Calculated properties

La2NiC (Cmcm)
functional: LDA
bulk modulus B: 82 GPa

VBe2C2 (P-3m1)
functional: r²SCAN
bulk modulus B: 239 GPa

Mg2VO3 (P-3m1)
functional: r²SCAN+U
bulk modulus B: 172 GPa

RbAl6Si2F27 (C2)
functional: r²SCAN
bulk modulus B: 41 GPa

KCoO2 (P63/mmc)
functional: r²SCAN+U
bulk modulus B: 147 GPa

RuW17S36 (Amm2)
functional: r²SCAN+rVV10
bulk modulus B: 59 GPa

CsSc3O5 (Pnma)
functional: r²SCAN
bulk modulus B: 103 GPa

Ag4WS5 (I-4)
functional: r²SCAN+rVV10
bulk modulus B: 36 GPa

thallium hexafluoroantimonate (TlSbF6) (R-3)
functional: r²SCAN+rVV10
bulk modulus B: 26 GPa

Ti2CN (Fd-3m)
functional: r²SCAN
bulk modulus B: 282 GPa

Na2HgCd2Te4 (C2/c)
functional: r²SCAN
bulk modulus B: 22 GPa

PdPt3Sc4O14 (C2/m)
functional: r²SCAN
bulk modulus B: 213 GPa

W2TeSe2S (P3m1)
functional: r²SCAN+rVV10
bulk modulus B: 52 GPa

Sc2HfCo4Ge2Si2 (Immm)
functional: r²SCAN
bulk modulus B: 140 GPa

V5Ni2Rh (P-4m2)
functional: r²SCAN
bulk modulus B: 222 GPa

Ra2Hf6N9 (P-1)
functional: r²SCAN
bulk modulus B: 131 GPa

Pb2MgSe3 (Pnma)
functional: r²SCAN+rVV10
bulk modulus B: 30 GPa

Li2PdSn (F-43m)
functional: r²SCAN
bulk modulus B: 72 GPa

copper dialuminide (CuAl2) (Fddd)
functional: r²SCAN
bulk modulus B: 113 GPa
experiment: CuAl2 (I4/mcm): bulk modulus 117 GPa (powder, equation of state fit)

1T-TaSe2 (P-3m1)
functional: r²SCAN+rVV10
bulk modulus B: 44 GPa
experiment: TaSe2 (phase not stated): bulk modulus 44 GPa

CsRh4Ge3 (R-3m)
functional: r²SCAN+rVV10
bulk modulus B: 76 GPa

π-SnSe (P213)
functional: r²SCAN+rVV10
bulk modulus B: 26 GPa
experiment: SnSe (Pnma): bulk modulus 31 GPa (isothermal)

InAs3O9 (R-3m)
functional: r²SCAN+rVV10
bulk modulus B: 153 GPa

CaAuGa (Pnma)
functional: r²SCAN
bulk modulus B: 72 GPa

Ac2SbTe (P4/mmm)
functional: r²SCAN+rVV10
bulk modulus B: 56 GPa

InHf3S6 (R-3)
functional: r²SCAN+rVV10
bulk modulus B: 33 GPa

CsBa2LaPt2Zn2C12 (P-3m1)
functional: r²SCAN+rVV10
bulk modulus B: 107 GPa

Sr2IrAl (R3m)
functional: r²SCAN+rVV10
bulk modulus B: 31 GPa

Co3Au2Al4 (I4/mmm)
functional: r²SCAN
bulk modulus B: 164 GPa

Ho2AlGe2 (Immm)
functional: r²SCAN
bulk modulus B: 89 GPa

Hg5Cd12SnSe6S12 (Cm)
functional: r²SCAN+rVV10
bulk modulus B: 48 GPa

Bi2In13Se21 (P-3)
functional: r²SCAN+rVV10
bulk modulus B: 39 GPa